First-principles data

crystal  space group  functional  smallest direct QP gap between same-spin bands from one-shot GW on HSE06 [eV]  spin splitting of the conduction band edge (HSE06+G0W0) [eV]  QP energy gap E$_g$ from HSE06-based G0W0 [eV]  splitting between majority- and minority-spin valence band edges in HSE06-based G0W0 [eV]  experiment
Sr$_2$La$_2$CoW$_2$O$_{12}$  No. 166  G0W0 from HSE06  3.24  0.19  3.02  0.99  -
wurtzite CoO  -  G0W0 from HSE06  2.56  0.00  2.56  0.00  -
tenorite (CuO)  -  G0W0 from HSE06  3.44  0.00  3.30  0.00  -
CrHfF$_6$  No. 139  G0W0 from HSE06  6.71  0.00  6.40  0.00  -
Ba$_2$CuF$_6$  No. 64  G0W0 from HSE06  6.83  1.69  6.83  0.28  -
Sr$_2$CuF$_6$  No. 64  G0W0 from HSE06  8.92  0.81  8.36  0.45  -
ScV$_2$O$_6$  No. 8  G0W0 from HSE06  2.39  0.00  2.28  2.41  -
CuMnVO$_4$  No. 63  G0W0 from HSE06  2.60  0.00  2.46  0.00  -
orthorhombic La$_2$CoO$_4$  No. 64  G0W0 from HSE06  3.52  0.00  3.52  0.00  -
VO2(M1)  P21/c  G0W0 from HSE06  1.95  0.72  1.85  1.75  optical gap = 0.62 eV (monoclinic, semiconducting phase, just below the 340 K transition, optical measurements)
MgNi$_4$O$_8$  No. 166  G0W0 from HSE06  2.65  0.00  2.65  0.00  -
Cu$_3$SiO$_4$  No. 121  G0W0 from HSE06  1.48  0.00  1.44  0.00  -
Ba3V2O7  I4/mmm  G0W0 from HSE06  2.51  0.00  2.40  0.00  -
γ-Ti$_3$O$_5$  -  G0W0 from HSE06  0.77  0.07  0.77  4.17  Ti3O5 (C2/m): band gap = 0.14 eV
Ca$_2$VO$_4$  No. 55  G0W0 from HSE06  3.85  0.52  3.72  1.26  -
gamma-Ni$_2$SiO$_4$  -  G0W0 from HSE06  6.45  0.00  6.45  0.00  -